Calculations on NbNiGe in I4/mmm, #139 with r²SCAN yield a volume of 14.3 Å³/atom.
With optPBE-vdW, we obtain for CuAl2-type FeSn2 (remark: not the ground state) a density of states within about 0.4 eV of the Fermi level of 0.665 states/eV per atom, a spin polarisation near the Fermi level of -26.98 % and a largest spin moment on one atom of 1.805 μB. Experiment gives it an ordered moment of 1.7 μB (for Fe, 5 K, magnetic structure in MAGNDATA).
Calculations on Zr4Cu3AuAlGa3 in R3m, #160 with HSE yield a theoretical band gap of 0.00 eV.
With HSE12, we obtain for the (100) surface of LuScO3 in Pnma (8.4 Å film) an ionization energy of 7.05 eV.
With HSE, we obtain for TbMn2Si2 in I4/mmm, #139 (remark: not the ground state) a density of states within about 0.4 eV of the Fermi level of 0.735 states/eV per atom, a spin polarisation near the Fermi level of -73.22 % and a largest spin moment on one atom of 5.929 μB. Experimentally, it has an ordered moment of 9 μB (for Tb).
With r²SCAN, we obtain for P(Se) in MoCu3Se4 in P-43m, #215 (1 of 16 replaced) a substitution energy of -0.20 eV.
With GGA-PBEsol, we obtain for the (101) face of Y3Ni2Zn in P4/mmm, #123 (12.9 Å thick layer) a surface energy of 1.55 J/m2.
Calculations on neutral Vac(Rh) (site 1 of 3) in Y4Rh3Pd in P4/mmm, #123 (simulation box of 32 atoms) with r2SCAN+SOC yield a density of states within about 0.4 eV of the Fermi level of 0.486 states/eV per atom.